{"compound": "fluorite-type AuGa2", "system": "under 10 GPa pressure", "experimental value": "AuGa2 (Fm-3m) at ambient pressure: a = 6.079 Å (polycrystal, X-ray diffraction)", "method": "PBEsol", "lattice constant a [Å]": 5.908, "density [g/cm³]": 10.84, "mean distance to the nearest neighbour [Å]": 2.558, "shortest distance from Au to its first shell of neighbours [Å]": 2.558, "longest distance from Au to its first shell of neighbours [Å]": 2.558, "change in volume [%]": -8.509}
{"compound": "β-cristobalite silica", "space_group": "I-42d", "method": "PBE+D3", "hole mass (harmonic mean over directions) [m_e]": 3.249}
{"compound": "hexagonal CsTiBr3 (cesium titanium bromide)", "space_group": "P63/mmc", "experimental value": "volume 32.27 Å³/atom (diffraction)", "method": "SevenNet-0 (machine-learned potential)", "volume [Å³ per atom]": 32.7}
{"compound": "ScPb3S4", "space_group": "Pm-3m", "method": "vdW-DF-cx", "remark": "doubtful: it includes the strain energy of another functional's geometry", "energy of mixing from ScS and PbS in the Fm-3m structure [meV/atom]": 207.6}
{"compound": "tetragonal lead titanate", "system": "ε_biax = +2% in the (001) plane, all other strains zero", "method": "PBEsol", "hole mass (harmonic mean over directions) [m_e]": 0.532, "energy relative to the unstrained cell [meV/atom]": 9.983, "mean in-plane stress, positive in tension [GPa]": 6.079}
{"compound": "cubic magnesium silicide", "space_group": "Fm-3m", "system": "ε_biax = -2.4% in the (001) plane, all other strains zero", "experimental value": "unstrained Mg2Si (Fm-3m): smallest direct gap 2.17 eV", "method": "HSE06", "calculated smallest direct gap [eV]": 2.766}
{"compound": "SrP", "space_group": "P-62m", "method": "PET-OMAD-S (machine-learned potential)", "remark": "without LO-TO splitting", "highest zone-center phonon [cm⁻¹]": 418}
{"compound": "rhombohedral MgZnSe2 (magnesium zinc selenide)", "space_group": "R-3m", "system": "uniaxial strain ε = -3.6% along [0001]", "method": "PBEsol", "lattice constant a [Å]": 3.827, "lattice constant c [Å]": 17.92, "density [g/cm³]": 5.428, "mean distance to the nearest neighbour [Å]": 2.651, "shortest distance from Mg to its first shell of neighbours [Å]": 2.700, "longest distance from Mg to its first shell of neighbours [Å]": 2.700}